DFT results

At the GFN1-xTB (tight binding) level, orthorhombic CoNi<sub>3</sub>Si<sub>8</sub> (space group Cmmm, No. 65) shows a mean atomic volume of 14.5 Å³ per atom.
At the LDA level, tetragonal Hf<sub>2</sub>SnSiO<sub>8</sub> (space group I-4m2, No. 119) (+1% isotropic strain within the (001) plane) shows a mean atomic volume of 11.7 Å³ per atom.
At the r2SCAN level, orthorhombic Cd<sub>2</sub>SnGeAs<sub>4</sub> (space group Aem2, No. 39) shows a mean atomic volume of 27.1 Å³ per atom.
At the r2SCAN level, L12 TaIr<sub>3</sub> (space group Pm-3m, No. 221) shows a mean atomic volume of 14.9 Å³ per atom. Experimentally, it has a volume of 14.70 Å³/atom (diffraction).